Computed values

With MACE-MPA-0 (machine-learned potential), we obtain for Zn7S6Se [Imm2] a volume of 20.7 Å³ per atom.

Calculations on Tl2Y2S3O [Pm] (-2% biaxial strain in the (001) plane) with PBEsol yield a volume of 23.0 Å³ per atom.

Calculations on Li2TaNbO6 [R3] (-0.75% biaxial strain in the (11-20) plane) with PET-OMat-S (machine-learned potential) yield a volume of 10.8 Å³ per atom.

Calculations on Ge3Si11 [Imm2] (at 6 GPa) with r2SCAN+rVV10 yield a volume of 19.4 Å³ per atom.

Calculations on Zn3SO2 [Cmc21] with PBE yield a volume of 14.6 Å³ per atom.

Calculations on the zinc sulfide ZnS [R3m] with Stillinger-Weber (force field) yield a volume of 19.7 Å³ per atom. Experiment gives ZnS (4-layer polytype, P63mc) a volume of 19.81 Å³/atom (diffraction).

With PBE, we obtain for Fe3Co3AsP2 [Pm] a volume of 11.4 Å³ per atom.

With GFN1-xTB (tight binding), we obtain for WMo3S6Se2 [P-6m2] (+0.75% uniaxial strain along [11-20]) a volume of 18.1 Å³ per atom.

With PBE, we obtain for GeSi2O6 [C2] (+2% biaxial strain in the (001) plane) a volume of 14.2 Å³ per atom.

With r2SCAN, we obtain for the tantalum niobium vanadium nitride TaNb3VN5 [R3m] (at 2 GPa) a volume of 10.3 Å³ per atom.

With MACE-MPA-0 (machine-learned potential), we obtain for the magnesium cadmium zinc oxide MgCd3Zn3O7 [Cm] (+1.6% uniaxial strain along [001]) a volume of 14.2 Å³ per atom.

Calculations on ordered Ge0.5Sn0.5O [P4mm] with rev-vdW-DF2 yield a volume of 16.0 Å³ per atom.

With PBEsol, we obtain for Ba2Zr2Ni3O8 [I4/mmm] a volume of 13.6 Å³ per atom.

With PW91, we obtain for β-Sn [I41/amd] (-1% biaxial strain in the (001) plane) a volume of 28.5 Å³ per atom. In the lab, unstrained Sn (I41/amd) shows a volume of 27.05 Å³/atom (diffraction).

With rev-vdW-DF2, we obtain for the tin rhenium sulfide SnReS4 [P-6m2] a volume of 20.1 Å³ per atom.

With PBE, we obtain for Cu2PF [P-4m2] a volume of 14.7 Å³ per atom.

Calculations on Y3InN4 [R-3m] (-1.6% uniaxial strain along [0001]) with SevenNet-l3i5 (machine-learned potential) yield a volume of 14.2 Å³ per atom.

With PBEsol, we obtain for In4As3P [P-43m] a volume of 27.5 Å³ per atom.

With PBE+U, we obtain for the gadolinium tungsten carbide Gd3WC7 [Cmcm] a volume of 12.6 Å³ per atom.

Calculations on the potassium cobalt oxide KCoO2 [Cmme] with PET-OMat-S+D3(BJ) (machine-learned potential) yield a volume of 14.4 Å³ per atom. Experimentally, KCoO2 (P4/nmm) has a volume of 14.36 Å³/atom (diffraction).

With PBE, we obtain for rock-salt PbTe [Fm-3m] a volume of 35.8 Å³ per atom. In experiments on PbTe (Fm-3m), the volume is 29.18 Å³/atom (diffraction).

Calculations on CrNbCN [P4/mmm] with PBE (remark: not the ground state) yield a volume of 10.2 Å³ per atom.

Calculations on Ag5CuSn2 intermetallic [Pm] with PET-MAD-S 1.6 (machine-learned potential) yield a volume of 18.1 Å³ per atom.

With r2SCAN, we obtain for the calcium silver germanide CaAgGe [P-62m] (+0.5% biaxial strain in the (0001) plane) a volume of 21.6 Å³ per atom.